Computed values

Task: estimate the revPBE result for Sr2Si5N8 [Pmn21].
Answer: volume 12.6 Å³ per atom

Task: estimate the B3LYP result for orthorhombic molybdenum(VI) oxide (remark: it relaxed far from the starting structure).
Answer: calculated least direct gap 4.69 eV
In the lab, MoO3 (orthorhombic alpha-MoO3, Pnma) shows a smallest direct gap of 3.2 eV (nanostructure, diffuse reflectance spectroscopy).